{"formula": "rhombohedral Sc2O3", "sg": "R3m, #160", "xc": "LAK", "theoretical bandgap [eV]": 3.57, "experimental value": "Sc2O3 (Ia-3): band gap = 6.0 eV (approximate)"}
{"formula": "epsilon-InSe", "xc": "PBE+D3", "theoretical bandgap [eV]": 0.23, "experimental value": "band gap = 1.31 eV (4 K, near-band-edge photoluminescence peak)"}
{"formula": "2H-SiC", "case": "+0.75% [1-100]/[0001] shear strain", "xc": "SCAN", "theoretical bandgap [eV]": 2.64, "experimental value": "unstrained SiC (2H, P63mc): band gap = 3.33 eV (indirect, exciton gap)"}
{"formula": "tetragonal BaTiO3", "sg": "P4mm, #99", "case": "+3% (100) biaxial strain, out-of-plane dimension fixed", "xc": "DFT-PBE", "theoretical bandgap [eV]": 1.82, "experimental value": "unstrained BaTiO3 (P4mm): band gap = 3.25 eV"}
{"formula": "orthorhombic Ba4Ti2PtO10", "sg": "Cmce, #64", "xc": "DFT-PBEsol", "theoretical bandgap [eV]": 2.05}
{"formula": "orthorhombic CuCdSi", "sg": "Fmmm, #69", "xc": "PBE+D3(BJ)", "theoretical bandgap [eV]": 0.00}
{"formula": "NbSSe", "case": "sheet, on the lattice of MoSSe", "xc": "rSCAN", "theoretical bandgap [eV]": 0.00}
{"formula": "hexagonal ordered In0.5Ga0.5Te", "sg": "P-6m2, #187", "xc": "DFT-HSE06", "theoretical bandgap [eV]": 0.72}
{"formula": "L12 Ag3In", "xc": "DFT-r2SCAN", "theoretical bandgap [eV]": 0.00}
{"formula": "orthorhombic Co3GeSi2", "sg": "Cmmm, #65", "case": "(010)-plane biaxial strain: -1%", "xc": "DFT-PBEsol", "theoretical bandgap [eV]": 0.00}
{"formula": "rhombohedral In6GaSb7", "sg": "R3m, #160", "case": "(0001)-plane biaxial strain: +0.8%", "xc": "revPBE", "theoretical bandgap [eV]": 0.00}
{"formula": "monoclinic HgAl5", "sg": "P2/m, #10", "xc": "DFT-r2SCAN", "theoretical bandgap [eV]": 0.00}
{"formula": "trigonal MgCoO2", "sg": "P3m1, #156", "case": "at the lattice parameters of MgMnO2", "xc": "DFT-PBE", "theoretical bandgap [eV]": 0.31}
{"formula": "cubic Rb2WCl6", "sg": "Fm-3m, #225", "xc": "DFT-HSE06", "theoretical bandgap [eV]": 0.00}
{"formula": "hexagonal TaWS2Se2", "sg": "P-6m2, #187", "xc": "r²SCAN+rVV10", "theoretical bandgap [eV]": 0.00}
{"formula": "trigonal YGaAl2N4", "sg": "P3m1, #156", "case": "uniaxial strain ∥ [0001]: -3%", "xc": "GW (G₀W₀@PBE)", "theoretical bandgap [eV]": 3.04}
{"formula": "tetragonal MgGa2GeN4", "sg": "I-4, #82", "case": "(110)-plane biaxial strain: -1.5%", "xc": "PBE+D3(BJ)", "theoretical bandgap [eV]": 2.08}
{"formula": "monoclinic AgCu2Sn", "sg": "Pm, #6", "case": "uniaxial strain ∥ [001]: +3.6%", "xc": "DFT-PBE", "theoretical bandgap [eV]": 0.00}
{"formula": "tetragonal Pb2TiSnO6", "sg": "P4mm, #99", "xc": "r²SCAN+rVV10", "theoretical bandgap [eV]": 1.62}
{"formula": "trigonal GaBAs2", "sg": "P3m1, #156", "case": "at the lattice parameters of GaBP2", "xc": "WC", "theoretical bandgap [eV]": 0.00}
{"formula": "rhombohedral NaLiTaNbO6", "sg": "R3, #146", "case": "(10-10)-plane biaxial strain: +1%", "xc": "PBE0@PBE", "theoretical bandgap [eV]": 5.75}
{"formula": "tetragonal Cu3Ag3Sn2", "sg": "P4mm, #99", "case": "-4.5% (001) biaxial strain, out-of-plane dimension fixed", "xc": "DFT-PBE", "theoretical bandgap [eV]": 0.00}
{"formula": "orthorhombic W5Mo2", "sg": "Fmmm, #69", "xc": "vdW-DF2", "theoretical bandgap [eV]": 0.00}
{"formula": "orthorhombic Na2S3", "sg": "Cmc21, #36", "xc": "HSE06@PBE", "theoretical bandgap [eV]": 2.14}
{"formula": "orthorhombic AsSI", "sg": "Pnma, #62", "case": "+2% (001) biaxial strain, out-of-plane dimension fixed", "xc": "r²SCAN+D3(BJ)", "theoretical bandgap [eV]": 1.58}
{"formula": "Mg4SeTe3", "sg": "P3m1", "case": "+0.5% biaxial strain in the (0001) plane", "xc": "HSE06@PBE", "theoretical bandgap [eV]": 2.71}
{"formula": "orthorhombic Al2ZrO5", "sg": "Cmcm, #63", "case": "(001)-plane biaxial strain: +1%", "xc": "LAK", "theoretical bandgap [eV]": 5.37}
{"formula": "SnNiPF", "sg": "P4/mmm", "case": "at 12 GPa", "xc": "DFT-HSE06", "theoretical bandgap [eV]": 0.00}
{"formula": "TiO2", "sg": "P42/nmc", "case": "on the lattice of ZrO2", "xc": "GW (G₀W₀@LDA)", "theoretical bandgap [eV]": 2.86, "experimental value": "unstrained TiO2 (phase not stated): band gap = 3.2 eV (pure)"}
{"formula": "PbHgSeTe", "sg": "P3m1", "xc": "DFT-PBEsol", "remark": "doubtful: the gap is so narrow that the bands may be crossed or inverted", "theoretical bandgap [eV]": 0.09}
{"formula": "CaCu5-type LaCu5", "xc": "TPSS", "theoretical bandgap [eV]": 0.00, "experimental value": "band gap = 0 eV (Haucke compound, a metal, no gap)"}
{"formula": "TiZr2O6", "sg": "Immm", "xc": "DFT-HSE06", "theoretical bandgap [eV]": 3.27}